First-principles data

* V2CN (P-3m1), no spin: DFT (PBEsol) atomic volume 9 A^3/atom
* Ca3Zn2O5 (R-3m): rigid-ion Morse (force field) atomic volume 12 A^3/atom
* SrVF7 (P21/m): PBE+U atomic volume 13 A^3/atom
* V2W3 (C2/m), +3.6% uniaxial strain along [001]: PET-MAD-S 1.6 (machine-learned potential) atomic volume 15 A^3/atom
* GeSi3 (P-4m2), -4.5% biaxial strain in the (001) plane: DFT (PBEsol) atomic volume 20 A^3/atom
* MgGeN2 (P3m1), -1.5% biaxial strain in the (0001) plane: DFT (LDA) atomic volume 11 A^3/atom
* Ti2PtPdSi2 (Pmn2_1), +1% biaxial strain in the (100) plane: PET-OMAD-S (machine-learned potential) atomic volume 15 A^3/atom
* Fe3Co4Ni (Amm2): DFT (PBEsol) atomic volume 11 A^3/atom
* Ti3Cr3S (Cm), +1.6% biaxial strain in the (010) plane: DFT (LDA) atomic volume 13 A^3/atom
* CrWMoO9 (P2/m): DFT (PBEsol) atomic volume 14 A^3/atom
* HgTiPt2 (Fm-3m): MACE-MPA-0 (machine-learned potential) atomic volume 17 A^3/atom
* monoclinic LaTaO4 (P2_1/c): DFT (LDA) atomic volume 13 A^3/atom; vs measured: volume = 13.58 Å³/atom (diffraction)
* tetragonal NaAlH4: PBE+D3 atomic volume 11 A^3/atom; vs measured: volume = 11.92 Å³/atom (diffraction)
* Cu7In3 (C2), +1% uniaxial strain along [010]: DFT (PBE) atomic volume 15 A^3/atom; vs measured: unstrained Cu7In3 (P-1): volume = 14.67 Å³/atom (diffraction)
* HfTaNb2N4 (P2/m), at 2.5 GPa: DFT (PBEsol) atomic volume 11 A^3/atom
* CuCd (Pm-3m): r2SCAN+rVV10 atomic volume 16 A^3/atom
* MoWO6 (P4mm), -1.5% uniaxial strain along [100]: DFT (PBE) atomic volume 14 A^3/atom
* CaSrSn2O6 (Pmm2): MACE-MPA-0 (machine-learned potential) atomic volume 14 A^3/atom
* Pb4SnSe3Te2 (Cm): DFT (PBE) atomic volume 32 A^3/atom
* TiWN (Cm), -2.25% biaxial strain in the (001) plane: AM05 atomic volume 12 A^3/atom
* B2 MnRh: MACE-MPA-0 (machine-learned potential) atomic volume 14 A^3/atom; vs measured: volume = 14.20 Å³/atom (diffraction)
* rock-salt PbTe (Fm-3m): rSCAN atomic volume 35 A^3/atom; vs measured: volume = 33.90 Å³/atom (diffraction)
* Th2Sb2TeSe (P2_1/m), at 3 GPa: DFT (r2SCAN) atomic volume 28 A^3/atom
* tetragonal GeS2 (I-42d): PBEsol+D3(BJ) (remark: doubtful: it relaxed to a cell whose proportions differ from the given one's by over 8%) atomic volume 21 A^3/atom; vs measured: volume = 22.88 Å³/atom (diffraction)